compound & space group & system & method & remark & result & observed \\
\hline
cuprite red copper oxide & - & biaxial ε$_∥$ = +1.5%, (111) plane & DFT (PBEsol) & - & wavenumber of the lowest-lying optical phonon at the Brillouin zone centre (negative if imaginary) 57.71 1/cm & - \\
AlZnCuAg & F-43m & - & PET-OMat-S (machine-learned potential) & - & E$_{form}$ -0.06 eV per atom & - \\
ordered Zr$_{0.5}$Ti$_{0.5}$CuSi$_2$ & P4mm & - & PET-OMAD-S (machine-learned potential) & - & single-crystal elastic constant C44 109.1 GPa; Hill-averaged Poisson ratio 0.239; polycrystalline P-wave velocity 6.580 km s⁻¹; polycrystalline transverse sound velocity 3.853 km s⁻¹; Debye characteristic temperature from elastic data 525.1 K & - \\
rubidium monosilicide (RbSi) & P3m1 & - & HSE06+D3(BJ) & doubtful: it includes the strain energy of another functional's geometry & E$_{form}$ 0.11 eV per atom & - \\
SnIr$_3$Ti$_3$Li$_3$Si$_2$ & Imm2 & under biaxial strain of +2.25% in the (100) plane, other dimensions fixed & PET-OMAD-S (machine-learned potential) & - & wavenumber of the lowest-lying optical phonon at the Brillouin zone centre (negative if imaginary) 81.22 1/cm & - \\
Hg$_2$CdSeTe$_2$ & I-4m2 & - & HSE06 hybrid DFT & - & mean atomic volume 33.3 Å³ per atom & - \\
PbCs$_2$BrI$_3$ & Immm & - & r2SCAN meta-GGA & - & maximum first-shell Br–neighbour separation r$_{max}$ 2.967 Å & - \\
B$_5$As$_2$Sb$_3$ & Imm2 & - & r2SCAN meta-GGA & - & volumetric mass density 5.811 g/cm3; average nearest-neighbour interatomic distance 2.141 Å; unit-cell edge length a 3.584 Å; lattice parameter b 17.95 Å; unit cell dimension c 5.055 Å; ⟨d$_{NN}$⟩ (B site, 4-fold coordination) 2.196 Å & - \\
B2 RuHf & Pm-3m & - & PET-OMAD-S (machine-learned potential) & - & mean atomic volume 16.5 Å³ per atom & volume = 16.90 Å³/atom (diffraction) \\
GaBP$_2$ & R3m & biaxial ε$_∥$ = +3%, (0001) plane & evGW@r2SCAN & - & theoretical energy gap 1.66 eV & - \\
Cu$_2$SrSiS$_3$Se & P1 & - & PET-MAD-S 1.6 (machine-learned potential) & - & mean atomic volume 21.3 Å³ per atom & - \\
Ag$_2$AcBSe$_4$ & I222 & - & SevenNet-0 (machine-learned potential) & - & Debye characteristic temperature from elastic data 188.4 K & - \\